Calculations on AgSr$_{2}$LiO$_{4}$ (space group #123) with MACE-MPA-0+D3(BJ) (machine-learned potential) yield a lowest optical phonon at the zone centre (negative if imaginary) of 96.16 cm⁻¹. With SCAN+rVV10, we obtain for MgY3O (space group Pm-3m) (on the lattice of MgLa3O) a density of states within about 0.2 eV of the Fermi level of 0.582 states/eV per atom. Calculations on GaInS$_{2}$Se (space group #8) with GGA-PBEsol (remark: doubtful: it relaxed to a cell whose proportions differ from the given one's by over 8%) yield a computed band gap of 0.3 eV. Calculations on AlFeCo$_{2}$ (space group #225) (-2.4% strain applied along the [001] axis) with HSE06 yield a density of states within about 0.2 eV of the Fermi level of 0.308 states/eV per atom, a spin polarisation near the Fermi level of -8.03 %, a largest spin moment on one atom of 3.165 μB, an energy relative to the unstrained cell of 3.986 meV/atom and a uniaxial stress, positive in tension of -5.381 GPa. Experimentally, CoFe0.5Al0.5 (Pm-3m) has an ordered moment of 2.68 μB (film, 10 nm, for Fe, 300 K, XMCD sum rules). Calculations on Ge$_{3}$Sn$_{6}$C (space group #160) with HSE06 yield a formation energy of 0.4 eV/atom. With GGA-PBEsol, we obtain for InAlPAs (space group Pmm2) a volume of 24 Å³/atom. Calculations on Co$_{3}$V$_{2}$ (space group #139) (8 GPa) with PBEsol+DMFT yield a largest lasting moment of a d shell in the paramagnet of 0.432 μB, a largest instantaneous moment of a d shell of 1.870 μB and a mass enhancement of the quasiparticles of 1.612. Calculations on MgSrBaAs$_{2}$ (space group #36) (2 GPa) with GGA-PBEsol (remark: without LO-TO splitting) yield a highest zone-center phonon of 285 cm-1. Calculations on CuBaSi$_{2}$ (space group #166) with PET-OMAD-S (machine-learned potential) yield an elastic constant C44 of 60.90 GPa, a Poisson's ratio (Hill average) of 0.268, a longitudinal speed of sound in a polycrystal of 4.614 km/s, a transverse speed of sound in a polycrystal of 2.599 km/s and an elastic Debye temperature of 313.2 K. With GGA-PBEsol, we obtain for HgCd$_{3}$S$_{2}$Se$_{2}$ (space group #160) ([0001], [11-20] shear strain component = +2.25%) (remark: without LO-TO splitting) a highest zone-center phonon of 277 cm-1. Calculations on Au2HgGeTe4 (space group I-42m) (+0.5% uniaxial strain along [100]) with GGA-PBEsol (remark: without LO-TO splitting) yield a highest zone-center phonon of 202 cm-1. Calculations on Sn$_{2}$Mg$_{2}$GeO$_{8}$ (space group #5) with AM05 yield a volume of 12 Å³/atom. Calculations on LiCsTeCl$_{6}$ (space group #149) (8 GPa) with r²SCAN yield a change in volume of -26.74 %. With r²SCAN, we obtain for Al$_{4}$Zr$_{5}$Y (space group #123) (remark: doubtful: the average over energy may be far from the value at the Fermi level itself, and can even change the other way) a density of states within about 0.2 eV of the Fermi level of 0.876 states/eV per atom. With GGA-PBEsol, we obtain for InAlHgSe$_{4}$ (space group #82) a transverse speed of sound in a polycrystal of 1.686 km/s and an elastic Debye temperature of 186.2 K. Calculations on B$_{5}$N$_{3}$PAs (space group #44) with PET-OMAD-S (machine-learned potential) (remark: without LO-TO splitting) yield a highest zone-center phonon of 1008 cm-1.